DFT results

Pb₂Sb₂Te₄S (P3̄m1) was studied in HSE06+D3, where its computed band-gap energy equals 0.40 eV.

Ca₂BiScO₆ (P2₁/c) was studied in r2SCAN+rVV10, where its G equals 81 GPa and its modulus of elasticity in tension equals 207 GPa.

Experimentally, Ba3Ho4O9 (R3) has a volume of 16.86 Å³/atom (diffraction). Within r2SCAN+rVV10, Ba₃Ho₄O₉ (R32) is found to have a V/N of 16.6 Å3/atom.

Within r2SCAN+rVV10, the (010) surface of MgHgSe2 (Pmn21) is found to have an ionisation energy of 6.02 eV.

Within r2SCAN+U, Y₁₆Mo₁₅O₄₆(SO₂) (P1) is found to have a V/N of 12.5 Å3/atom.

LiCaAsO4 (Cmcm) was studied in hybrid DFT (HSE06), where its computed minimum direct energy gap equals 5.60 eV.

Within DFT (r2SCAN), a neutral O vacancy in AgCd2AlO4 (I-42m) (O-rich) is found to have an energy of formation of 3.33 eV.

In experiments on InBO3 (R-3c), the band gap is 5.3 eV (calcite type, powder). Within G0W0 with the Bethe-Salpeter equation (from r2SCAN), calcite-type indium(III) borate (remark: estimated for the indirect exciton, with the direct one at 5.60 eV) is found to have a computed G0W0+BSE optical gap of 5.12 eV.

LiSnF₅ (C2/c) was studied in DFT (r2SCAN), where its V/N equals 14.2 Å3/atom.

The (101̄) surface of NbTe₃ (P2₁/m) was studied in rev-vdW-DF2, where its E_vac − EF equals 4.69 eV.

Within DFT (r2SCAN), Ti₂₄BN₁₅ (R3) (nonmagnetic calculation) is found to have an E_form of -1.54 eV/atom.

CrBe₈Ge₃Si₄P₁₆ (I4̄) was studied in DFT (r2SCAN) (remark: the magnetic order is undecided), where its max. atomic moment equals 2.18 Bohr magnetons, its spontaneous magnetization equals 0.04 T and its E(lowest non-FM order) − E(FM) equals -4 meV per magnetic atom.